DFT results

| Formula | Symmetry | System | Method | Volume [Å³/atom] | experiment |
|---|---|---|---|---|---|
| AuAgNi2In2 | P-6m2 | - | PET-OMat-S (machine-learned potential) | 17.0 | - |
| trigonal indium gallium aluminum sulfide (InGa5Al2S8) | P3m1, No. 156 | - | LDA | 21.1 | - |
| rhombohedral iridium cobalt silicide (IrCo3Si4) | R3, No. 146 | - | PBEsol | 11.3 | - |
| monoclinic Nb6C5 | - | (010) biaxial strain, ε = +1.5% | PBEsol | 12.2 | unstrained Nb6C5 (C2/m): volume 12.00 Å³/atom (diffraction) |
| In4NPAs2 | Cm | Cm order with 46% unlike pairs | AM05 | 24.5 | - |
| rhombohedral ordered Sn0.25Si0.75 | R3m, No. 160 | +3% strain applied along the [0001] axis | PBE | 24.5 | - |
| rhombohedral molybdenum nickel selenide (Mo6NiSe8) | R-3, No. 148 | - | PBE | 20.1 | - |
| MnFeNi6 | P4/mmm | +1.6% uniaxial strain along [001] | PET-OMat-S (machine-learned potential) | 11.2 | - |